Formula & Space group & System & Functional & Volume [Å3/atom] & experiment \\
\hline
fluorite CaF2 & - & - & r2SCAN+rVV10 & 13.2 & volume 13.59 Å³/atom (298 K, diffraction) \\
NiAs-type TiS & - & - & DFT-PBEsol & 14.3 & volume 15.18 Å³/atom (diffraction) \\
CdMgBaSe3 & #63 & - & r2SCAN+rVV10 & 26.4 & - \\
La3In5O12 & Ia-3d & no spin & DFT-HSE06 & 14.9 & - \\
Lu11Y12TaO48 & #1 & - & DFT-r2SCAN & 12.5 & - \\
Ti16CaC8As7 & #187 & - & DFT-r2SCAN & 13.5 & - \\
PrScS3 & Pnma & - & DFT-r2SCAN & 22.6 & - \\
Sc3C & #164 & - & DFT-r2SCAN & 19.7 & - \\
Dy2Se3 & #70 & - & DFT-r2SCAN & 28.9 & - \\
CuY4Te3 & #63 & - & DFT-r2SCAN & 27.5 & - \\
AuCsTe & #51 & - & r2SCAN+rVV10 & 38.9 & volume 39.55 Å³/atom (diffraction) \\
Pt5Fe11 & #123 & - & DFT-r2SCAN & 13.3 & - \\
InZr4C3 & #194 & - & DFT-r2SCAN & 15.8 & - \\
wolframite InTaO4 & P2/c & - & r2SCAN+rVV10 & 12.0 & volume 11.98 Å³/atom (diffraction) \\
Bi3AsS6 & #2 & no spin & r2SCAN+rVV10 & 25.8 & - \\
HfLi2TeO6 & #146 & - & r2SCAN+rVV10 & 10.5 & - \\
Ga5As3Te3 & Cm & - & r2SCAN+rVV10 & 26.0 & - \\
Sn3La6O2 & #12 & - & DFT-r2SCAN & 32.8 & - \\
Sc5O2 & #15 & - & DFT-r2SCAN & 16.7 & - \\
Pd20Mg3P6 & #225 & - & DFT-r2SCAN & 15.0 & - \\
Mg2GeSiN4 & #31 & - & r2SCANh & 11.0 & - \\
Y4CO3 & Pm-3m & - & DFT-r2SCAN & 14.5 & - \\
InNaTe2 & #72 & - & r2SCAN+rVV10 & 30.9 & InNaTe2 (I4/mcm): volume 31.53 Å³/atom (diffraction) \\
Zr16Ge16H & Pmm2 & no spin & DFT-r2SCAN & 18.3 & - \\
CdAl4As4Se & R3m & - & DFT-HSE06 & 23.9 & - \\
GaZn2CuS4 & #121 & - & DFT-r2SCAN & 19.1 & volume 19.03 Å³/atom (299 K, diffraction) \\
InTi3C & #63 & no spin & DFT-r2SCAN & 15.4 & - \\
HfK2Te3 & #11 & - & r2SCAN+rVV10 & 34.3 & - \\
Sc5C2Cl9 & P-1 & - & DFT-r2SCAN & 23.0 & - \\
Ni20Si12O & P-31m & no spin & DFT-r2SCAN & 10.9 & - \\
Al3Cr & #139 & - & DFT-r2SCAN & 14.7 & - \\
GaNi2Ge3 & #115 & - & DFT-r2SCAN & 15.0 & - \\